First-principles data

At the HSE06@PBE level, the (11-20) surface plane of lead monosulfide [P6<sub>3</sub>mc] (d<sub>slab</sub> = 4.1 Å) shows a valence band maximum below the vacuum level of 5.3 eV. Measurements on PbS (Fm-3m) find an ionisation energy of 5 eV (photoemission threshold).
According to PBE, the (110) surface plane of InGaN<sub>2</sub> [I-42d] (d<sub>slab</sub> = 3.4 Å) has a valence band maximum below the vacuum level of 5.5 eV.
At the r2SCAN+rVV10 level, an atomically thin sheet of diantimony triselenide [Pnma] (2-layer) shows a valence band maximum below the vacuum level of 5.1 eV. As measured, Sb2Se3 (orthorhombic, Pbnm setting, Pnma) has an ionisation energy of 5.13 eV ((100) face, XPS valence band edge and secondary electron cut-off).
According to LDA, the (100) surface of SnGeO4 [P-421m] (9.3 Å film) has a valence band maximum below the vacuum level of 8.2 eV.
According to RPBE, the (11-20) surface of MgScGaO4 [R3m] (6.6 Å film) has a valence band maximum below the vacuum level of 5.6 eV.
According to r2SCAN, the (0001) surface plane of alpha-quartz germanium(IV) oxide (d<sub>slab</sub> = 9.6 Å) has a valence band maximum below the vacuum level of 8.7 eV.
At the PBE+D4 level, the (010) surface of BaS2 [C2/c] (7.2 Å film) shows a valence band maximum below the vacuum level of 3.5 eV.
According to PBEsol, the (010) surface plane of YSc<sub>2</sub>N<sub>3</sub> [Immm] (d<sub>slab</sub> = 7.0 Å) has a valence band maximum below the vacuum level of 3.4 eV.
At the LDA level, a sheet of GaSe [C2/m] (1 layer) shows a valence band maximum below the vacuum level of 5.5 eV. In experiments on GaSe (P-6m2), the ionisation energy is 5.4 eV (ultraviolet photoemission in ultrahigh vacuum).
According to r2SCAN+rVV10, an atomically thin sheet of WMoS<sub>2</sub>Se<sub>2</sub> [Pm] (number of layers: 1) (remark: doubtful) has a valence band maximum below the vacuum level of 6.1 eV.
At the PBEsol level, the (010) surface plane of CdZnO<sub>2</sub> [Pmn2<sub>1</sub>] (d<sub>slab</sub> = 6.1 Å) shows a valence band maximum below the vacuum level of 5.7 eV.
According to PBE, the (111) surface plane of diamond (carbon) (d<sub>slab</sub> = 16.4 Å, hydrogen termination) has a valence band maximum below the vacuum level of 3.6 eV.